DFT results

r2SCAN predicts that SnGe7Si4 (P1) (-1.6% biaxial strain in the (001) plane) has a cell volume per atom of 22.1 Å³ per atom.

r2SCAN gives Sr<sub>2</sub>CuZnO<sub>4</sub> (P4/mmm) ((001) biaxial strain, ε = +2%) a cell volume per atom of 16.3 Å³ per atom.

HSE12 gives MgAgSe<sub>2</sub>O<sub>6</sub> (C2/m) ([100] axis strained uniaxially by +1.2%) a cell volume per atom of 14.9 Å³ per atom.

r2SCAN+rVV10 predicts that SrRhNi (Imma) has a cell volume per atom of 17.5 Å³ per atom.

HSE06 predicts that CdCu₂GeSSe₃ (Cm, No. 8) has a cell volume per atom of 22.5 Å³ per atom.

vdW-DF-cx gives MgZnS2 (I-42d) a cell volume per atom of 21.6 Å³ per atom.

When unstrained TiCr2 (P63/mmc) is measured, the volume is 14.05 Å³/atom (diffraction). LDA gives TiCr2 (Fd-3m) (-0.5% uniaxial strain along [111]) a cell volume per atom of 12.6 Å³ per atom.

r2SCAN gives MgHfN<sub>2</sub> (I-42d) a cell volume per atom of 14.0 Å³ per atom.

In experiments on TiO2 (P21/c), the volume is 8.68 Å³/atom (diffraction). HSE06 gives baddeleyite-type titanium dioxide a cell volume per atom of 9.6 Å³ per atom.

HSE12 predicts that CaZn<sub>2</sub>Ga<sub>2</sub> (Fmmm) has a cell volume per atom of 19.3 Å³ per atom.

r2SCAN predicts that RbLi₂AsBr₆ (R3̄) has a cell volume per atom of 32.6 Å³ per atom.

In the lab, MgGeO3 (R-3) shows a volume of 9.67 Å³/atom (diffraction). PBEsol gives ilmenite-type magnesium metagermanate (R-3) a cell volume per atom of 9.8 Å³ per atom.

r2SCAN+rVV10 predicts that MgB2GeO6 (R-3) (+1.5% biaxial strain in the (11-20) plane) has a cell volume per atom of 8.8 Å³ per atom.

PBEsol predicts that SrPb<sub>4</sub>Se<sub>2</sub>S<sub>3</sub> (Immm) has a cell volume per atom of 27.1 Å³ per atom.

HSE06+D3(BJ) gives PtSnS<sub>4</sub> (C2/m) a cell volume per atom of 19.7 Å³ per atom.

PBEsol predicts that Zr3GeSn2 (P3m1) has a cell volume per atom of 24.5 Å³ per atom.

HSE06+D3(BJ) predicts that Nb<sub>3</sub>SeS<sub>5</sub> (R3) has a cell volume per atom of 18.1 Å³ per atom.

As measured, MgLa2TiO6 (P21/c) has a volume of 12.10 Å³/atom (diffraction). HSE06 gives double perovskite MgLa<sub>2</sub>TiO<sub>6</sub> a cell volume per atom of 12.1 Å³ per atom.

As measured, unstrained VNi3 (I4/mmm) has a volume of 11.31 Å³/atom (diffraction). MEAM (force field) gives D022 VNi<sub>3</sub> ((001) biaxial strain, ε = -0.75%) a cell volume per atom of 11.9 Å³ per atom.

PET-OMAD-S (machine-learned potential) predicts that AgInGa<sub>4</sub>S<sub>4</sub>Se<sub>4</sub> (P-42m) has a cell volume per atom of 23.3 Å³ per atom.

r2SCAN gives GaAlN<sub>2</sub> (P4/mmm) ([100] axis strained uniaxially by -1.5%) a cell volume per atom of 8.8 Å³ per atom.

LDA gives TlSe-type InGaSe<sub>2</sub> a cell volume per atom of 23.8 Å³ per atom.

PBEsol gives Pd4PtAg4 (I4/mmm) a cell volume per atom of 15.4 Å³ per atom.

PBE0 predicts that Cu2CdSiO4 (C2/m) has a cell volume per atom of 11.6 Å³ per atom.